[r2SCAN] B6 Fe5 (space group Cmmm): ΔH_f = -0.19 eV per atom
[r2SCAN] DyAuAl (space group Pnma): ΔH_f = -0.89 eV per atom
[r2SCAN] TaBeB (space group C2/m): ΔH_f = -0.70 eV per atom
[r²SCAN+rVV10] Cd2 Ge1 Mg1 Se2 Te2 (space group R3m): ΔH_f = -0.65 eV per atom
[r2SCAN] Li2InAl (space group Pmma): ΔH_f = -0.27 eV per atom
[r²SCAN+rVV10] TiTa2 (space group P-3m1): ΔH_f = 0.06 eV per atom
[HSE06+D3] SmScS3 (space group Pnma): ΔH_f = -2.34 eV per atom
[r2SCAN] LiCu2Mn6Te9 (space group Imm2): ΔH_f = -0.46 eV per atom
[PBEsol] Ba1 Be5 (space group P6/mmm): ΔH_f = 0.44 eV per atom
[r2SCAN] Ga3Al7Se15 (space group Cc): ΔH_f = -0.91 eV per atom
[r²SCANh] Zr2TiN4 (space group I-42d): ΔH_f = -1.65 eV per atom
[rev-vdW-DF2] Ba2 O1 (space group P4/nmm): ΔH_f = -1.75 eV per atom
[HSE06] Ga2GeSe (space group R3m): ΔH_f = -0.28 eV per atom
[r²SCAN+rVV10] lanthanum tritelluride (space group Cmcm): ΔH_f = -1.25 eV per atom
[r2SCAN] FePd3 (space group I4/mmm): ΔH_f = -0.15 eV per atom; vs measured: FePd3 (Pm-3m): formation enthalpy -63.99 kJ/mol (high-temperature direct synthesis calorimetry)
[optB86b-vdW] TaSe3 (space group P21/m): ΔH_f = -0.66 eV per atom
[r2SCAN] ordered Hf0.5Ti0.5O2 (space group P2/c): ΔH_f = -3.55 eV per atom; vs measured: HfTiO4 (orthorhombic alpha-PbO2 type, disordered, Pbcn): formation enthalpy -2034 kJ/mol, or -3.513 eV/atom (powder, 298 K, oxide-melt solution calorimetry with tabulated oxide enthalpies)
[r2SCAN] Be1 F5 Na3 (space group I4/mcm): ΔH_f = -3.16 eV per atom
[r2SCAN] Al6 Ba3 Ge2 O16 (space group C2): ΔH_f = -2.99 eV per atom
[r2SCAN] Ni1 Pd3 Si4 (space group P21/m): ΔH_f = -0.48 eV per atom
[r2SCAN] Ba1 La2 S1 Te4 Zn1 (space group I4/mcm): ΔH_f = -1.65 eV per atom
[HSE06] Ag1 Mo9 Na1 Se11 Tl2 (space group P-1): ΔH_f = -0.63 eV per atom
[r²SCAN+rVV10] Sr2Mg2As3 (space group C2/m): ΔH_f = -1.17 eV per atom
[r2SCAN] Ag (space group Pmna): ΔH_f = 0.03 eV per atom